Simulation summary

## Co3 Rh1 (P6$_{3}$/mmc)
DFT-PBEsol results
a-axis lattice constant: 5.077 Å
c lattice constant: 4.057 Å

## Ir1 Zr1(001) slab (Cmcm), 6.5 Å film
DFT (LDA) results
density of states within about 0.2 eV of the Fermi energy: 0.692 states/eV per atom

## Ba1 O3 Zr1 (Imma), Sc$_{\mathrm{Zr}}$, 1 in 8
DFT (LDA) results
calculated largest gap near E$_{F}$: 3.188 eV
calculated energy gap between occupied and unoccupied states: 0.000 eV
expt.: undoped Ba1 O3 Zr1 (cubic perovskite, Pm-3m): band gap = 4.74 eV (UV-visible transmittance)

## MoRu2, (0001) film, about 13 Å thick
vdW-DF3-opt1 results
density of states within about 0.2 eV of the Fermi energy: 1.009 states/eV per atom

## Si8 Ti5 W3 (Pmm2), V$_{\mathrm{Si}}^{0}$ (site 2 of 4), 32-atom cell, from the pure elements
DFT-r2SCAN results
defect formation energy: 2.28 eV

## Cr1 Fe1 Ni14 (P4/mmm)
r2SCAN+rVV10 results
density of states within about 0.4 eV of the Fermi energy: 1.077 states/eV per atom
spin polarization around the Fermi energy: -45.34 %
largest single-site spin moment (m$_{max}$): 3.203 μ_B

## Fe8 Mn1(110) slab (I4/mmm), 11.8 Å film
WC results
remark: doubtful: it includes the strain energy of another functional's geometry
specific surface energy: 2.90 J m⁻²

## Ca2 Cu9 Sr1(100) slab (C2/m), 12.6 Å film
r2SCAN+D3(BJ) results
calculated band-gap energy: 0.00 eV

## Hf2SSe3 (P21/m)
r2SCAN+D3(BJ) results
orientationally averaged effective hole mass (harmonic average): 0.288 m0

## NbV3Te8 (R-3m), sheet, 1 layer
BEEF-vdW results
remark: doubtful: it includes the strain energy of another functional's geometry
formation energy per atom: -0.25 eV atom⁻¹

## Co3Ni2Ag (P-6m2), (11-20) surface, 7.6 Å film
DFT-PBEsol results
specific surface energy: 2.11 J m⁻²

## SrCa3S2Cl4 (Pm)
HSE06+D3(BJ) results
B$_{0}$: 29 GPa